Formula  Space group  System  Method  Remark  Static εr  experiment
InAl₃As₂Sb₂  Pm, #6  -  PBEsol  doubtful  14  -
CaSiN₂  I4̄2d, #122  -  PBEsol  -  15  -
BeCd₃Se₂Te₂  Fmm2, #42  -  SG4  doubtful  11  -
SnGe₂SiS₈  P4̄, #81  -  r2SCAN  -  8  -
BaSrZnO₂Br₂  Cm, #8  -  PBEsol  -  12  -
Be₂HgZnTe₄  Pmm2, #25  -  N12  doubtful  13  -
CuGaCl₄  I4̄, #82  -  PBEsol  -  5  -
Rb₂PdH₂  I4/mmm, #139  -  r2SCAN  -  9  -
Cs₂KRbCa₄Sb₄  I4mm, #107  ε_[100] = -1%, uniaxial  PBEsol  -  12  -
Si₂CN₄  Aea2, #41  +0.5% (001) biaxial strain  r2SCAN  -  6  -
chalcopyrite CuAlS2  I-42d  +3% uniaxial strain along [001]  r2SCAN  -  8  unstrained CuAlS2 (I-42d): static permittivity 7
KB₂TaO₆  R3̄, #148  -  PBEsol  -  11  -